Calculated properties

Sn$_{3}$Se$_{4}$S$_{2}$ in P$\bar{1}$ was studied in PBE+D3(BJ), where its theoretical density equals 5.521 g cm⁻³, its mean nearest-neighbour (NN) spacing equals 2.647 angstrom, its unit-cell edge length a equals 6.550 angstrom, its b lattice parameter equals 6.550 angstrom, its lattice constant c equals 7.045 angstrom and its mean nearest-neighbour (NN) distance of sulfur for a coordination number of 3 equals 2.600 angstrom.
The (110) surface of V in Im-3m (4.2 Å film) was studied in vdW-DF-C09, where its calculated electronic band gap equals 0.00 eV. Measurements on bulk V (Im-3m) find a band gap of 0 eV (a metal, no gap).
Within RPBE+U, the (010) surface of MgZn2O3 in Imm2 (9.8 Å film) (remark: doubtful: it includes the strain energy of another functional's geometry) is found to have a surface energy of 0.79 J m-2.
Within PET-OMAD-S (machine-learned potential), a (11$\bar{2}$0)-oriented CaAl$_{2}$Si$_{2}$ surface in P$\bar{3}$m1 (6.2-Å-thick slab) is found to have a surface energy of 1.01 J m-2.
Within PET-OMat-S (machine-learned potential), hcp Pb is found to have a mean atomic volume of 32.4 A^3/atom. Experimentally, it has a volume of 29.31 Å³/atom (diffraction).
γ-Mg$_{2}$SiO$_{4}$ was studied in DFT (LDA), where its E$_{f}$ equals -2.98 eV/atom. Experiment gives Mg2SiO4 (Fd-3m) a formation enthalpy of -2133 kJ/mol, or -3.1584 eV/atom (γ, 298 K).
A Pb dopant on a Ca site (Pb$_{Ca}$) (next to 2 Se and 4 Te) in ordered CaTe$_{0.75}$Se$_{0.25}$ in Pm$\bar{3}$m (on 1 of 16 sublattice sites) was studied in DFT-PBEsol, where its unit-cell edge length a equals 6.213 angstrom, its average distance from the dopant site to its 6 nearest neighbors equals 3.148 angstrom and its relative change in mean atomic volume equals 0.726 %.
Within HSE06@PBE, a (100)-oriented ordered In$_{0.5}$Al$_{0.5}$N surface in Pmn2$_{1}$ (8.2-Å-thick slab) is found to have an electron affinity of 3.98 eV.